First-principles data

formula, space group, system, method, result, lab value
HfV3O9, P21/c, -, r2SCANh, theoretical energy band gap 2.58 eV, -
LuScO3, "P6_3cm, No. 185", -, r2SCAN meta-GGA, bulk modulus B 168 GPa, -
Cu2MgSiTe3S, "Cm, No. 8", -, r2SCAN+rVV10, formation energy per atom -0.42 eV per atom, -
Sb4TeS2, "R-3m, No. 166", -, r2SCAN+D4, atomic volume 28.3 Å³ per atom, -
MgMo2O7, "P2_1/c, No. 14", Sc_i, "r2SCAN, against HSE06's band edges", "trap depth of the deepest defect level, relative to the nearest band edge 2.35 eV", -
Hf4AlN2, "Cmcm, No. 63", (130) face, DFT (PBEsol), electron work function 3.81 eV, -
In2SbTe, "I4_1/amd, No. 141", -, r2SCAN+rVV10, bulk modulus B 55 GPa, -
SrPd6HgBi4, "P-1, No. 2", (10-1) face, r2SCAN meta-GGA, specific surface energy 0.57 J m⁻², -
Na3CrF6, "P2_1/c, No. 14", -, r2SCAN+rVV10, theoretical energy band gap 3.72 eV, -
alpha-NaVO3, C2/c, -, HSE06 hybrid DFT, theoretical energy band gap 4.84 eV, "band gap = 3.1 eV (powder, 295 K, diffuse reflectance)"
Ta2FeAl3, "P6_3/mmc, No. 194", -, "r2SCAN, from the Fermi surface", mean plasma frequency 2.60 eV, -
Y2Ir2Si, "C2/c, No. 15", O_i, r2SCAN meta-GGA, O binding energy (one added atom) 4.35 eV; lattice volume expansion due to a single oxygen interstitial 4.8 Å3; difference in total cell magnetic moment (with minus without one interstitial O atom) 0.00 μ_B, -
Ca2PtIrO6, "C2/m, No. 12", -, r2SCAN meta-GGA, shear modulus 74 GPa; Young's modulus 194 GPa, -
MnPt4, "I4/m, No. 87", (121) face, r2SCAN meta-GGA, specific surface energy 1.60 J m⁻², -
Ag2Ga2SeS3, "C2, No. 5", Ge_Se, "r2SCAN, against HSE06's band edges", "donor CTL below the CB minimum 1.42 eV; EA − EV 1.29 eV; trap depth of the deepest defect level, relative to the nearest band edge 0.74 eV", -
NiIrO4, "Cmmm, No. 65", "(100) face, slab: large", RPBE, energy of sulfur adsorption with the revised Perdew–Burke–Ernzerhof (RPBE) functional -1.779 eV, -
K2Zn2Se3, "C2/c, No. 15", -, r2SCAN+rVV10, net magnetization 0.00 μ_B/atom, -
Ti(CO3)2, "P2_1/c, No. 14", -, HSE06 hybrid DFT, formation energy per atom -1.92 eV per atom, -
ZnInGeAs3, C2221, -, r2SCAN meta-GGA, bulk modulus B 65 GPa, -
Cu2MgGeSe2S2, "C2, No. 5", -, "the study of doping limits (r2SCAN, against HSE06's band edges)", n-type pinning energy below the CBM 0.83 eV; p-type dopability limit above the valence band edge 0.09 eV; larger of the n-type and p-type doping limits 0.83 eV, -
CaPt6Ga4, "P-6m2, No. 187", -, r2SCAN meta-GGA, shear modulus 52 GPa; Young's modulus 141 GPa, -
ZrGeTe4, "Cmc2_1, No. 36", "V_Ge (q = 0), germanium-rich environment", r2SCAN+rVV10, formation enthalpy 1.48 eV, -
Hf2CuSi4, "Cmcm, No. 63", (170) face, DFT (PBEsol), electron work function 4.39 eV, -
Ag16GaAl8B7S32, "I-4, No. 82", -, B3LYP, net magnetization 0.00 μ_B/atom, -